DFT results

Compound; Symmetry; System; measured; Functional; Remark; Theoretical bandgap energy [eV]
CaSnHf2O6; Amm2; -; -; r²SCAN; -; 3.31
La2AlRuO6; R-3, #148; -; -; GGA-PBEsol; -; 0.00
AgInI2; I4/mcm, #140; -; -; HSE06@PBE; -; 1.27
CsRbSnBr3I3; C2, #5; -; -; WC; -; 0.60
LiNbSe3; R-3c, #167; pressure: 1 GPa; -; GGA-PBE; -; 0.00
wurtzite gallium(III) arsenide; P6_3mc, #186; +2.4% (0001) biaxial strain; unstrained GaAs (sphalerite, F-43m): band gap 1.42 eV (298 K); GGA-PBE; -; 0.00
indium(I) bromide (InBr); Cmcm, #63; -; band gap 2.13 eV (an indirect exciton gap, at 2 K, by wavelength-modulated absorption, on a single crystal); GW (G0W0@PBE); -; 1.88
HfSSe; C2/m, #12; -; -; r2SCAN+rVV10; -; 1.03
SnMgSSe; Pmm2, #25; in the PbMgSSe lattice; -; r²SCAN; -; 0.40
B20 NiSi; P213; +3% uniaxial strain along [110], other dimensions held; unstrained NiSi (Pnma): band gap 0 eV (metallic, no gap); LDA (VWN); -; 0.00
PZT 50/50 (Pb2ZrTiO6); I4mm, #107; -; -; r2SCAN0; -; 4.70
GeSn7; P-43m, #215; -; -; WC; -; 0.00
ZrSn3S8; -; free-standing 2D crystal; -; HSE06@PBE; -; 1.70
SnSi2O6; C222; +3% biaxial strain in the (100) plane; -; r²SCAN; -; 3.43
clinoenstatite (MgSiO3); P21/c; +1.6% biaxial strain in the (010) plane, other dimensions held; unstrained MgSiO3 (enstatite, Pbca): band gap 8.8 eV (300 K, normal-incidence specular reflectance); r²SCAN; -; 5.48
cubic rubidium hexaiodoplatinate; -; -; optical gap 1.33 eV (powder); GGA-PBEsol; -; 0.23
GeSi3; P2/m; -1% uniaxial strain along [100]; -; HSE06@PBE; -; 0.72
SiGe; P-6m2; -1.5% biaxial strain in the (10-10) plane; Si0.5Ge0.5 (alloy, amorphous): optical gap 1.45 eV (film, hydrogenated a-Si,Ge:H, about 50 at.% Ge, glow discharge, Tauc plot); WC; doubtful: the gap is so narrow that the bands may be crossed or inverted; 0.07
TaVN2; P-6, #174; -1% (0001) biaxial strain; -; GGA-PBE; -; 0.00
NaMnBi; P4/nmm, #129; +1.5% (110) biaxial strain; -; PBE0; -; 1.68
O3-sodium chromite; -; -; -; GGA-PBEsol; not the ground state; 1.17
In3GaP4; Cm; -; In0.75Ga0.25P (P63mc): band gap 1.6 eV (nanostructure, 10 K, photoluminescence assigned to band-to-band emission); r2SCAN+D3(BJ); -; 1.16
MgZnO2; R-3m; +2% biaxial strain in the (0001) plane; MgZnO2 (alloy, P63mc): band gap 4.5 eV (film); PBE+D3(BJ); -; 2.47
In2Ga2N3As; Pm; -; -; HSE; doubtful: the step to a band edge, which was taken from another method's bands, may not hold here; 0.00